First-principles data

Compound & Symmetry & Case & Functional & Remark & Result & measured \\
\hline
Cd$_2$InBiO$_6$ & R3, no. 146 & - & QSGW & - & calculated minimum vertical band gap 2.029 eV & - \\
MgTa2S4 & Imm2 & at 8 GPa & DFT-PBEsol & doubtful: the gap is so narrow that the bands may be crossed or inverted & calculated minimum vertical band gap 0.383 eV & - \\
SrZrTi2O7 & C2 & on the lattice of CaZrTi2O7 & DFT-r2SCAN & - & calculated minimum vertical band gap 4.258 eV & - \\
ZnWO4 & P2/c & -1% uniaxial strain along [001] & DFT-HSE06 & - & calculated minimum vertical band gap 4.503 eV; E(ε) − E(0) 0.744 meV/atom; uniaxial stress (tension positive) -2.047 GPa & - \\
MgSn3PbSe5 & Cm & +0.5% uniaxial strain along [001] & DFT-HSE06 & - & calculated minimum vertical band gap 0.817 eV & - \\
ZnSnSSe & P6$_3$mc, no. 186 & +1% biaxial strain in the (0001) plane, other dimensions held & MS-PBEl & - & calculated minimum vertical band gap 1.237 eV & - \\
SnHg2Zn2S5 & C2221 & - & HSE12s & - & calculated minimum vertical band gap 1.414 eV & - \\
K2SrPbSi2O7 & P3 & on the lattice of K2SrPbGe2O7 & MN12-SX & - & calculated minimum vertical band gap 4.448 eV; 50th-percentile optical transition energy 10.38 eV & - \\
β-Si3N4 & P63/m & - & HSE06@PBE & - & calculated minimum vertical band gap 6.033 eV & Si3N4 (cubic spinel, Fd-3m): band gap = 4.8 eV (powder, soft X-ray absorption and emission spectroscopy) \\
ZrTi2GeO8 & Cm & - & GLLB-SC & - & calculated minimum vertical band gap 5.099 eV & - \\
HfSe2I2 & P-1 & - & HSE06+D3 & - & calculated minimum vertical band gap 2.138 eV & - \\
SiCl$_2$F$_3$Br & Cmce, no. 64 & at 0.5 GPa & HSE12s+SOC & - & calculated minimum vertical band gap 3.873 eV; reciprocal of the direction-averaged inverse hole effective mass 2.734 m_0 & - \\
Al$_3$NbO$_7$ & Pnma, no. 62 & - & DD-r2SCANH & - & calculated minimum vertical band gap 5.365 eV & - \\
C$_{18}$H$_{16}$N$_2$O$_4$ & P-1, no. 2 & - & N12 & - & calculated minimum vertical band gap 2.744 eV & - \\
AuCl3 & P21/c & +4.5% shear strain between [001] and [010] & HSE06+D3(BJ) & - & calculated minimum vertical band gap 2.499 eV; 50th-percentile optical transition energy 5.992 eV & - \\
β-GeS2 & P21/c & - & rVV10 & - & calculated minimum vertical band gap 2.005 eV & - \\